DFT results

Task: estimate the RPBE//rev-vdW-DF2 result for Co2P (space group Pnma) (remark: a lower electronic state may exist; only collinear orders in a small cell were searched).
Answer: net magnetic moment per formula unit 0.40 μB and largest atomic moment 0.25 μB

Task: estimate the r2SCAN+rVV10//rev-vdW-DF2 result for Br2 V1 (space group C2/m) (remark: open d shells are described poorly without a U; only collinear orders in a small cell were searched).
Answer: net magnetic moment per formula unit 0.00 μB and largest atomic moment 2.66 μB

Task: estimate the optB88-vdW//rev-vdW-DF2 result for O13 V6 (space group C2/m) (remark: open d shells are described poorly without a U; only collinear orders in a small cell were searched).
Answer: net magnetic moment per formula unit 3.94 μB and largest atomic moment 0.91 μB

Measurements on F3 Mo1 (R-3c) find an ordered moment of 3 μB (distorted ReO3 type, for Mo).
Task: estimate the optB88-vdW//rev-vdW-DF2 result for F3 Mo1 (space group R-3c) (remark: has imaginary modes; open d shells are described poorly without a U; only collinear orders in a small cell were searched).
Answer: net magnetic moment per formula unit 0.00 μB and largest atomic moment 2.37 μB

Task: estimate the r2SCAN+rVV10//rev-vdW-DF2 result for Cl3 Zr1 (space group P63/mcm) (remark: has imaginary modes; open d shells are described poorly without a U; only collinear orders in a small cell were searched).
Answer: net magnetic moment per formula unit 0.17 μB and largest atomic moment 0.13 μB

In experiments on CuCl2 (C2/m), the ordered moment is 0.5 μB (for Cu, at 2 K, by neutron diffraction, on a powder).
Q: What does rev-vdW-DF2 give for tolbachite (CuCl2) (remark: open d shells are described poorly without a U; only collinear orders in a small cell were searched)?
A: The net magnetic moment per formula unit is 0.98 μB and the largest atomic moment is 0.50 μB.

In the lab, Ni (Fm-3m) shows an ordered moment of 0.6 μB (for Ni, reduced to saturation at 0 K).
Q: What does rev-vdW-DF2 give for Ni (space group Fm-3m) (remark: only collinear orders in a small cell were searched)?
A: The net magnetic moment per formula unit is 0.62 μB and the largest atomic moment is 0.62 μB.

Task: estimate the rev-vdW-DF2 result for F5 Nb2 (space group Im-3m) (remark: has imaginary modes; open d shells are described poorly without a U; only collinear orders in a small cell were searched).
Answer: net magnetic moment per formula unit 0.33 μB and largest atomic moment 0.12 μB

Q: What does optB88-vdW//rev-vdW-DF2 give for Cl5 Mo1 (space group P-1) (remark: has imaginary modes; open d shells are described poorly without a U; only collinear orders in a small cell were searched)?
A: The net magnetic moment per formula unit is 1 μB and the largest atomic moment is 0.82 μB.

Q: What does r2SCAN+rVV10//rev-vdW-DF2 give for Co1 N1 (space group F-43m) (remark: has imaginary modes; only collinear orders in a small cell were searched)?
A: The net magnetic moment per formula unit is 0.71 μB and the largest atomic moment is 0.72 μB.

Experiment gives Br2 Ni1 (R-3m) an ordered moment of 2 μB (CdCl2 type, for Ni).
Q: What does optB88-vdW//rev-vdW-DF2 give for Br2 Ni1 (space group R-3m) (remark: open d shells are described poorly without a U; only collinear orders in a small cell were searched)?
A: The net magnetic moment per formula unit is 0.00 μB and the largest atomic moment is 1.37 μB.

Task: estimate the RPBE//rev-vdW-DF2 result for rhombohedral boron subnitride B13N2 (remark: has imaginary modes; only collinear orders in a small cell were searched).
Answer: net magnetic moment per formula unit 0.99 μB and largest atomic moment 0.41 μB

Task: estimate the r2SCAN+rVV10//rev-vdW-DF2 result for orthorhombic PtF6 (remark: open d shells are described poorly without a U; only collinear orders in a small cell were searched).
Answer: net magnetic moment per formula unit 2 μB and largest atomic moment 0.85 μB

Q: What does r2SCAN+rVV10//rev-vdW-DF2 give for Br3 Zr1 (space group P63/mcm) (remark: has imaginary modes; open d shells are described poorly without a U; only collinear orders in a small cell were searched)?
A: The net magnetic moment per formula unit is 0.17 μB and the largest atomic moment is 0.13 μB.

Q: What does optB88-vdW//rev-vdW-DF2 give for Cl8 Nb3 (space group P-3m1) (remark: open d shells are described poorly without a U; only collinear orders in a small cell were searched)?
A: The net magnetic moment per formula unit is 0.00 μB and the largest atomic moment is 0.24 μB.

Q: What does RPBE//rev-vdW-DF2 give for F3 V1 (space group R-3c) (remark: open d shells are described poorly without a U; only collinear orders in a small cell were searched)?
A: The net magnetic moment per formula unit is 2 μB and the largest atomic moment is 1.85 μB.

In the lab, Br2 Cu1 (C2/m) shows an ordered moment of 0.39 μB (for Cu, 1.8 K, neutron powder diffraction).
Q: What does r2SCAN+rVV10//rev-vdW-DF2 give for Br2 Cu1 (space group C2/m) (remark: has imaginary modes; open d shells are described poorly without a U; only collinear orders in a small cell were searched)?
A: The net magnetic moment per formula unit is 0.99 μB and the largest atomic moment is 0.50 μB.

Q: What does optB88-vdW//rev-vdW-DF2 give for Cl16 Ti7 (space group Pnnm) (remark: open d shells are described poorly without a U; only collinear orders in a small cell were searched)?
A: The net magnetic moment per formula unit is 0.00 μB and the largest atomic moment is 1.34 μB.

Q: What does r2SCAN+rVV10//rev-vdW-DF2 give for Magnéli phase V5O9 (space group P-1) (remark: open d shells are described poorly without a U; only collinear orders in a small cell were searched)?
A: The net magnetic moment per formula unit is 7 μB and the largest atomic moment is 1.54 μB.

Task: estimate the rev-vdW-DF2 result for O8 Ta3 (space group Pmma) (remark: open d shells are described poorly without a U; only collinear orders in a small cell were searched).
Answer: net magnetic moment per formula unit 0.79 μB and largest atomic moment 0.17 μB

In the lab, Cu4 O3 (I41/amd) shows an ordered moment of 0.46 μB (for Cu, on Cu²⁺, the only magnetic site, by neutron diffraction, on a natural single crystal).
Task: estimate the optB88-vdW//rev-vdW-DF2 result for Cu4 O3 (space group Fddd) (remark: open d shells are described poorly without a U; only collinear orders in a small cell were searched).
Answer: net magnetic moment per formula unit 0.00 μB and largest atomic moment 0.39 μB

Task: estimate the RPBE//rev-vdW-DF2 result for cementite-type Co3C (remark: only collinear orders in a small cell were searched).
Answer: net magnetic moment per formula unit 3.12 μB and largest atomic moment 1.09 μB

Q: What does optB88-vdW//rev-vdW-DF2 give for face-centered cubic Pd (remark: only collinear orders in a small cell were searched)?
A: The net magnetic moment per formula unit is 0.22 μB and the largest atomic moment is 0.22 μB.

In experiments on F3 Pd1 (R-3), the ordered moment is 1.75 μB (powder, for Pd, neutron diffraction).
Task: estimate the RPBE//rev-vdW-DF2 result for F3 Pd1 (space group R-3c) (remark: open d shells are described poorly without a U; only collinear orders in a small cell were searched).
Answer: net magnetic moment per formula unit 0.82 μB and largest atomic moment 0.57 μB